First-principles data

According to PBEsol, AgAlMo2O8 [P2/c] has a volume of 11.2 Å³ per atom. According to RPBE, a sheet of MnBi2Te4 has a net moment of 0.71 μB per atom. According to PET-OMat-S (machine-learned potential), NiCdBi8 [C222] (remark: without LO-TO splitting) has a top optical phonon of 136 cm⁻¹. According to PBE, SbGa2P2As [Imm2] (-1% biaxial strain in the (100) plane) has a volume of 23.4 Å³ per atom. At the rSCAN level, TaW [Cmmm] (-1.5% axial strain in the [010] direction) shows a density of states within about 0.2 eV of the Fermi level of 0.770 states/eV per atom and a mean Fermi velocity of 6.255 10⁵ m/s. According to PBE, LaSbRu2O6 [R3] has an energy of formation of -1.53 eV per atom. At the HSEsol level, MgGe2HfO5 [P3m1] shows a calculated band gap of 1.78 eV. As measured, IrSi (Pnma) at ambient pressure has a volume of 13.99 Å³/atom (diffraction). According to r2SCAN, orthorhombic IrSi (pressure: 7.5 GPa) has a volume of 13.7 Å³ per atom. At the PBEsol level, Au3Ag2Sn [C2/m] shows a volume of 17.9 Å³ per atom. At the MACE-MPA-0 (machine-learned potential) level, HfZr7N8 [C2/m] (-0.75% biaxial strain in the (001) plane) shows an energy relative to the unstrained cell of 1.718 meV/atom and a mean in-plane stress, positive in tension of -3.039 GPa. Experiment gives BAs (zincblende, F-43m) a density of 5.22 g/cm³ (300 K). According to rev-vdW-DF2, BAs [P6_3/mmc] has a density of 3.911 g/cm³, a mean distance to the nearest neighbour of 1.956 Å, a lattice constant a of 3.388 Å and a mean distance from the As site to its 3 nearest neighbours of 1.956 Å. Measurements on LaCuOS (P4/nmm) find a band gap of 3.1 eV (ZrCuSiAs type). At the MS2 level, LaCuOS [P4/nmm] shows a calculated smallest direct gap of 1.863 eV. According to PBE, CaHfNi2C2 [P-4m2] (-3% biaxial strain in the (001) plane) has a density of states within about 0.2 eV of the Fermi level of 0.415 states/eV per atom, an energy relative to the unstrained cell of 32.91 meV/atom and a mean in-plane stress, positive in tension of -12.51 GPa. At the r2SCAN level, MgScPtSi [P6_3mc] (uniaxially strained by -4.5% along [1-100], zero transverse strain) shows a density of states within about 0.2 eV of the Fermi level of 0.379 states/eV per atom. At the PET-OMat-S (machine-learned potential) level, orthorhombic ZnSiN2 [Pna21] shows a volume of 10.6 Å³ per atom. According to PBE+U, Sb4FeAl7O18 [P2] has a net moment of 0.17 μB per atom. At the LDA level, MgTi11Si8 [P4/m] (+1.6% (001) biaxial strain, out-of-plane dimension fixed) shows a density of states within about 0.4 eV of the Fermi level of 0.765 states/eV per atom. According to PBEsol, TiNbCo3Al3 [R-3m] has an energy of formation of -0.27 eV per atom. At the PET-OMat-S (machine-learned potential) level, WZrN2 [Pmma] shows a volume of 11.3 Å³ per atom. At the r2SCAN level, ScCd4 [I4/m] shows a calculated band gap of 0.00 eV. According to PBE, LaLuY2O6 [P3m1] (-2.25% biaxial strain in the (0001) plane) has an energy relative to the unstrained cell of 12.13 meV/atom and a mean in-plane stress, positive in tension of -6.230 GPa. According to rSCAN, BC2N [P222_1] (remark: doubtful: it includes the strain energy of another functional's geometry) has an energy of formation of -0.23 eV per atom. At the r2SCAN+rVV10 level, ordered W0.75Mo0.25Se2 [P-6m2] (remark: doubtful) shows a mean electron mass of 0.57 electron masses. According to optB88-vdW, PbPtS4 [P-3m1] has a lowest optical phonon at the zone centre (negative if imaginary) of 28.40 cm⁻¹. According to RPBE, Cd4Hg4S7Se [Pm] has a calculated smallest direct gap of 0.419 eV. At the PBE level, Yb2SO [P4/mmm] ((001) in-plane biaxial strain of +2%) (remark: 4f levels left out) shows a calculated smallest direct gap of 2.185 eV. Experimentally, GaPO4 (C2221) has a volume of 13.89 Å³/atom (diffraction). At the SevenNet-0 (machine-learned potential) level, α-cristobalite GaPO4 shows a volume of 15.1 Å³ per atom. At the HSE03 level, Sn2Si3GeN8 [Pm] shows a calculated band gap of 3.18 eV. According to PBE, WNb2Mo3Co7 [R3m] has a net moment of 0.19 μB per atom. At the PBEsol level, K5AuAs2 [P63/mmc] (-0.8% biaxial strain in the (10-10) plane) (remark: doubtful) shows a hole mass (harmonic mean over directions) of 2.343 m_e. According to PET-OMAD-S (machine-learned potential), chalcopyrite CuTlSe2 ((110) in-plane biaxial strain of -1.5%) has an energy relative to the unstrained cell of 3.119 meV/atom and a mean in-plane stress, positive in tension of -1.348 GPa. At the PBE+U level, CsCoFeF6 [C2/c] shows a volume of 16.5 Å³ per atom.